Calculated properties

LiMg2Hg (Fm-3m); WC; average DOS within approximately ±0.2 eV of the Fermi level: 0.255 states/eV per atom; mean Fermi speed: 11.09 10⁵ m/s
diamond (C); r2SCAN+D3(BJ) (remark: without LO-TO splitting); highest Γ-point phonon frequency: 1331 cm⁻¹ [expt.: highest zone-centre phonon = 1332 cm⁻¹ (diamond, single crystal, T2g, Raman)]
ZrSi3C4 (P3m1); GFN1-xTB (tight binding); mean atomic volume: 13 A^3/atom
GeBi2Sb2Te7 (P-3m1, trigonal), ε_[11-20] = -3%, uniaxial; HSE06@PBE (remark: doubtful: the step to a band edge, which was taken from another method's bands, may not hold here); calculated bandgap: 0.3 eV
Co2NiAl (P-6m2, hexagonal); DFT (PBE); net magnetization: 0.8 μB/atom
ScGaO3 (C2/c, monoclinic); DFT (PBEsol); mean atomic volume: 12 A^3/atom
InGa2PBi2 (I-4m2); DFT (PBEsol); average DOS within approximately ±0.2 eV of the Fermi level: 0.158 states/eV per atom
rutile GeO2, under 8 GPa pressure; PBE+D3(BJ) (remark: doubtful); elastic stiffness constant C12: 221.8 GPa; elastic stiffness constant C33: 555.7 GPa [expt.: GeO2 (P42/mnm) at ambient pressure: C12 = 188.2 GPa (single crystal, ultrasonics), C33 = 599.4 GPa (single crystal, ultrasonics)]
Ca4CBr4 (I4/mmm, tetragonal), lattice fixed to that of Ca4CCl4; DFT (PBEsol); CBM effective mass: 0.24 mₑ
MgZrOs2C4 (P4mm), +1% biaxial strain in the (110) plane; CHGNet 0.3.0 (machine-learned potential); mean atomic volume: 12 A^3/atom
B2 TiNi; DFT (PBE); mean atomic volume: 14 A^3/atom [expt.: TiNi (P21/m): volume = 13.69 Å³/atom (diffraction)]
NbW2MoSe8 (Pmm2, orthorhombic), ε_[001] = +3%, uniaxial; PBE+D3(BJ); mean atomic volume: 20 A^3/atom
Ge2SSe, sheet, +0.5% uniaxial strain in its plane, at right angles to a shortest lattice vector; CHGNet 0.3.0 (machine-learned potential) (remark: doubtful: it relaxed to a cell whose proportions differ from the given one's by over 8%); strain energy E_s: 0.041 meV per atom; 2D uniaxial stress σ (positive in tension): 0.038 N/m
Al (Fm-3m); DFT-LDA; mean atomic volume: 16 A^3/atom [expt.: volume = 16.41 Å³/atom (diffraction)]
Ta2NbCo9 (P4/mmm, tetragonal); MACE-MPA-0 (machine-learned potential); formation energy: -0.2 eV atom⁻¹
GeHf3C3Sn (P3m1, trigonal); WC (remark: doubtful: it includes the strain energy of another functional's geometry); formation energy: 0.1 eV atom⁻¹
MgHfSc2 (Pmm2), at 8 GPa; DFT-LDA; average DOS within approximately ±0.2 eV of the Fermi level: 1.257 states/eV per atom
L12 PtAu3 (Pm-3m, cubic); PET-OMAD-S (machine-learned potential); bulk modulus: 187 GPa
Zr2CN (R-3m, rhombohedral); PW91; average DOS within approximately ±0.2 eV of the Fermi level: 0.261 states/eV per atom; mean Fermi speed: 7.968 10⁵ m/s
KPbCO3F (P-6m2, hexagonal); DFT (PBE); CBM effective mass: 0.63 mₑ
TmFe2Co4Al6 (Immm); DFT (PBE) (remark: 4f levels left out); calculated gap between occupied and unoccupied bands at the sampled k-points (may overestimate the band gap, reported as 0 below 0.1 eV): 0.00 eV
WReS3Te (P3m1, trigonal); PBE+D3(BJ); theoretical density: 8.626 g/cm^3; avg. NN distance r_NN: 2.453 Å; length of lattice vector a: 3.287 Å; lattice parameter c: 12.22 Å; average nearest-neighbor distance at the 6-coordinate Re site: 2.391 Å
Y2AgCuCl8 (P-4, tetragonal); HSEsol; calculated bandgap: 4.5 eV
LaNbO4 (P-4m2, tetragonal); r2SCAN0; calculated bandgap: 3.9 eV [expt.: LaNbO4 (monoclinic fergusonite, C2/c): band gap = 4.35 eV (powder, UV-vis diffuse reflectance)]
AlW2Mo3 (Pm, monoclinic), ε_biax = +2% in the (100) plane; DFT-LDA; average DOS within approximately ±0.2 eV of the Fermi level: 0.594 states/eV per atom
3C-Ag; DFT (PBEsol); Poisson's ratio (Voigt–Reuss–Hill average): 0.364; longitudinal wave speed c_L in a polycrystal: 3.938 km/s; v_t (polycrystal): 1.820 km/s; Θ_D (elastic): 239.2 K [expt.: Poisson's ratio = 0.366 (300 K), longitudinal speed of sound = 3.77 km/s (cubic, 0 K), transverse speed of sound = 1.59 km/s (293 K, isotropic solid), Debye temperature = 215 K (representative value)]
BAlPBi (R3m, rhombohedral), under 4 GPa pressure; DFT (PBEsol); length of lattice vector a: 3.167 Å; lattice parameter c: 24.82 Å; theoretical density: 6.421 g/cm^3; avg. NN distance r_NN: 2.183 Å; mean distance between the Bi site and its first-shell neighbors: 2.478 Å
TaNb2VO10 (P-4, tetragonal), -3.6% biaxial strain in (001), no Poisson relaxation; DFT (PBE) (remark: doubtful); CBM effective mass: 1.23 mₑ
ScGe2InTe5 (P3m1, trigonal); DFT-LDA; formation energy: -0.4 eV atom⁻¹
Al2AsSb (R3m, rhombohedral), ε_biax = +1% in the (11-20) plane; PBE0; calculated bandgap: 1.6 eV
WP (Fm-3m, cubic); DFT (PBE); average DOS within approximately ±0.2 eV of the Fermi level: 1.048 states/eV per atom; mean Fermi speed: 5.477 10⁵ m/s; ΔE relative to the WC-type structure: 802.3 meV per atom
TlBi (R-3m, rhombohedral); DFT (PBEsol); mean atomic volume: 30 A^3/atom